Calculated properties

r²SCAN gives monoclinic Ca4Cu (space group No. 12) an energy of formation of 0.00 eV/atom.
r2SCAN+rVV10 predicts that tetragonal Ba4Bi2N (space group No. 139) has an energy of formation of -1.03 eV/atom.
r²SCAN gives Pd6Ag5Bi (space group Cmmm) an energy of formation of -0.12 eV/atom.
r²SCAN predicts that monoclinic Ba2Ca3Ga2 (space group No. 12) has an energy of formation of -0.28 eV/atom.
r2SCAN+rVV10 predicts that Tl2PbBr4 (space group Pbam) has an energy of formation of -0.98 eV/atom.
r2SCAN+U predicts that monoclinic Cs2BaV3F12 (space group No. 12) has an energy of formation of -3.36 eV/atom.
r²SCAN gives rhombohedral SrNi2Ir (space group No. 166) an energy of formation of -0.16 eV/atom.
r²SCAN gives Ti6MoAl3 (space group P21/m) an energy of formation of -0.32 eV/atom.
r2SCAN+rVV10 predicts that monoclinic Ge3BrCl5 (space group No. 12) has an energy of formation of -0.82 eV/atom.
r2SCAN+U+rVV10 predicts that monoclinic Ag2NiBr6 (space group No. 14) has an energy of formation of -0.38 eV/atom.
r²SCAN predicts that tetragonal LaPdGa3 (space group No. 119) has an energy of formation of -0.77 eV/atom.
Experiment gives KAuCl4 (P21/c) a formation enthalpy of -609 kJ/mol (isoperibol solution calorimetry). r2SCAN+rVV10 predicts that monoclinic KAuCl4 (potassium tetrachloroaurate) (space group No. 14) has an energy of formation of -1.17 eV/atom.
r2SCAN+U predicts that monoclinic VP4O12 (space group No. 12) has an energy of formation of -2.33 eV/atom.
r2SCAN+rVV10 gives Rb2Ag2BaI6 (space group C2/m) an energy of formation of -1.21 eV/atom.
r²SCAN gives cubic Ba4Bi3ZnO12 (space group No. 229) an energy of formation of -1.99 eV/atom.
r2SCAN+rVV10 predicts that monoclinic Cs2Ce2HfSe6 (space group No. 12) has an energy of formation of -1.88 eV/atom.
r²SCAN predicts that hexagonal ZrAuGa (space group No. 186) has an energy of formation of -0.69 eV/atom.
r²SCAN predicts that ScNi3Si2 (space group P6/mmm) has an energy of formation of -0.71 eV/atom.
r2SCAN+rVV10 predicts that monoclinic Tl4SIF (space group No. 11) has an energy of formation of -0.89 eV/atom.
r²SCAN gives tetragonal LaMgIn2 (space group No. 123) an energy of formation of -0.50 eV/atom.
r²SCAN gives Ti12In3Ge (space group Pmmm) an energy of formation of -0.24 eV/atom.
r2SCAN+rVV10 predicts that tetragonal CsBr2 (space group No. 139) has an energy of formation of -1.39 eV/atom.
r²SCAN predicts that monoclinic Hf2NiPd (space group No. 12) has an energy of formation of -0.60 eV/atom.
r²SCAN predicts that tetragonal Hf2Ni2Ga (space group No. 127) has an energy of formation of -0.57 eV/atom.